First-principles data

With r2SCAN meta-GGA, we obtain for Ca2Zr3O8 (space group C2/m) a formation energy of -3.58 eV per atom. With r2SCAN meta-GGA, we obtain for Gd2O3 (space group Ia-3) (remark: the magnetic order is undecided) a magnetic moment of 0.00 μB per atom. Calculations on zinc-blende GeSi with the study of doping limits (r²SCAN, against HSE06's band edges) yield a n-type doping limit below the conduction-band bottom of -0.68 eV, a p-type doping limit above the valence-band top of -1.50 eV and a lower doping limit of -1.50 eV. With r2SCAN meta-GGA, we obtain for Zr2C (space group R-3m) a density of 6.21 g/cm³, an energy above competing phases of 25 meV/atom, a cohesive energy of 7.05 eV/atom and a states at Fermi level of 0.53 per eV per atom. With RPBE, we obtain for the (11-1) facet of CuSn2Sb3 (space group Cc) (remark: on the CuSn side of (11−1), C next to Sn, O to Sb and Sn, at a higher saddle than the lowest, with the bond at 1.75 Å) a transition-state energy for splitting CO2 in RPBE of 1.75 eV. With an optimally tuned hybrid with spin-orbit coupling, we obtain for Rb3AuSn4 (space group Pmmn) a theoretical band gap of 1.05 eV. Calculations on Ti6Ga2P (space group P-62m) with r2SCAN meta-GGA yield a density of 5.32 g/cm³, an energy above competing phases of -10 meV/atom, a cohesive energy of 4.85 eV/atom and a states at Fermi level of 0.68 per eV per atom. With a hybrid's calculation of manganese's light (HSE06 ΔSCF on r²SCAN+U's structure, scaled to measurement), we obtain for KMg4(PO4)3 (space group Pnnm) an energy of Mn²⁺'s emission of 2.007 eV.